ZnMgO2 (space group No. 156) by HSE06@PBE -> calculated energy band gap 3.58 eV; vs expt.: Mg0.5Zn0.5O (alloy): band gap = 4.5 eV (film)
orthorhombic SnSrO3 (space group No. 62) by DFT-PBE -> formation enthalpy -2.22 eV/atom
TaBiSr2O6 (space group No. 25) by revPBE (remark: doubtful) -> conduction-band effective mass 2.06 m_0
Nb2Hf2N3 (space group No. 160) by optB88-vdW -> D(E) averaged from about 0.2 eV below to about 0.2 eV above EF 0.537 states/eV per atom
W (space group Im-3m), +2% biaxial strain in the (001) plane, other dimensions held by SCAN -> D(E) averaged from about 0.2 eV below to about 0.2 eV above EF 0.412 states/eV per atom, mean Fermi velocity ⟨vF⟩ 8.458 10⁵ m/s
W3Ta2C2N3 (space group No. 6) by DFT (LDA) -> D(E) averaged from about 0.2 eV below to about 0.2 eV above EF 0.191 states/eV per atom
Li2SrNb2O7 (space group I4/mmm), +1.5% biaxial strain in the (001) plane by DFT-PBEsol -> cell length a 4.006 angstrom, lattice constant c 17.63 angstrom, mass density 4.686 g cm⁻³, mean nearest-neighbour distance 2.035 angstrom, min. Sr–1NN distance 2.751 angstrom, d_max from Sr to its first coordination shell 2.833 angstrom; vs expt.: unstrained Li2SrNb2O7 (I4/mmm): a = 3.958, c = 18.011 Å (diffraction)
InScN2 (space group No. 59) by RPBE -> atomic volume 12.6 Å³/atom
BaSnZr2O6 (space group Amm2) by DFT-PBE (remark: doubtful) -> hole eff. mass (directional harmonic avg.) 3.284 m_0
wurtzite AlSb by DFT-PBEsol -> hole eff. mass (directional harmonic avg.) 0.208 m_0; vs expt.: AlSb (zincblende, F-43m): hole mass = 0.4 m_e (300 K)
AlPO4 (space group No. 82), -1.5% biaxial strain parallel to (001) by GLLB-SC (remark: doubtful) -> hole eff. mass (directional harmonic avg.) 7.389 m_0
SnSi2 (space group P3m1) by PET-OMat-S (machine-learned potential) -> shear modulus (VRH average) 39.40 GPa, modulus of elasticity (Hill average) 97.34 GPa, c11 117.2 GPa, c12 35.81 GPa, c13 28.37 GPa, c33 132.1 GPa
Zr5Ge3 (space group P63/mcm) by DFT-r2SCAN -> calculated energy band gap 0.00 eV; vs expt.: band gap = 0 eV (metallic, no gap)
RuLa2SbO6 (space group No. 225) by DFT-PBE -> calculated energy band gap 0.00 eV
rock-salt HfN (space group Fm-3m) by DFT-PBE -> atomic volume 11.8 Å³/atom; vs expt.: volume = 11.53 Å³/atom (diffraction)
VTiZr2Si4 (space group No. 25), 3 GPa by MACE-MPA-0 (machine-learned potential) -> atomic volume 15.9 Å³/atom
InGa2Al2N5 (space group R3m) by PET-MAD-S 1.6 (machine-learned potential) -> formation enthalpy -0.88 eV/atom
Sn5CdS6 (space group No. 6) by rVV10 -> atomic volume 25.1 Å³/atom
Hg4S3Te (space group No. 8) by PET-MAD-S 1.6 (machine-learned potential) -> K0 47 GPa
SbSe2 (space group No. 15) by PET-MAD-S 1.6 (machine-learned potential) (remark: doubtful: it relaxed to a cell whose proportions differ from the given one's by over 8%) -> atomic volume 28.7 Å³/atom
Al2InP3 (space group No. 156) by DFT-PBEsol -> hole eff. mass (directional harmonic avg.) 0.298 m_0
CoNiSi4 (space group R-3m), -2% biaxial strain in the (0001) plane by DFT (LDA) -> atomic volume 12.0 Å³/atom
Cr6Tb2AsP4 (space group No. 139) by DFT-PBE -> formation enthalpy -0.55 eV/atom
BN, sheet by DFT-PBE (remark: without LO-TO splitting) -> highest Γ-point phonon frequency 1345 cm⁻¹
Fe2IrPd (space group P4/mmm), -1.6% biaxial strain in the (001) plane by DFT-PBE -> net magnetization 0.00 μB per atom
MgZnSi2O6 (space group R3), +1% biaxial strain in the (10-10) plane by MACE-MPA-0 (machine-learned potential) -> atomic volume 9.3 Å³/atom
AgCuNiSn (space group F-43m), +1% biaxial strain in the (001) plane by PET-MAD-S 1.6 (machine-learned potential) -> strain energy 0.293 meV per atom, ⟨σ∥⟩ (tension positive) 0.374 GPa
VTaSe5 (space group No. 107), 8 GPa by DFT-r2SCAN -> D(E) averaged from about 0.2 eV below to about 0.2 eV above EF 0.528 states/eV per atom
hexagonal WN (space group No. 187), under uniaxial strain of +1% in the [1-100] direction, other dimensions fixed by DFT-PBEsol -> D(E) averaged from about 0.2 eV below to about 0.2 eV above EF 0.501 states/eV per atom, mean Fermi velocity ⟨vF⟩ 7.174 10⁵ m/s, strain energy 2.014 meV per atom, uniaxial stress (+ tensile, − compressive) 6.586 GPa
Ti3HfO8 (space group No. 65), +3% biaxial strain parallel to (100) by DFT-r2SCAN -> hole eff. mass (directional harmonic avg.) 2.164 m_0, ⟨σ∥⟩ (tension positive) 15.54 GPa
Hf2SrBaO6 (space group No. 225) by DFT-PBE -> mass density 7.734 g cm⁻³, mean nearest-neighbour distance 2.260 angstrom, cell length a 8.350 angstrom, ⟨dNN⟩ (Hf site, 6-fold coordination) 2.088 angstrom
MoHg6 (space group Fm-3m) by BLYP (remark: doubtful) -> D(E) averaged from about 0.2 eV below to about 0.2 eV above EF 0.139 states/eV per atom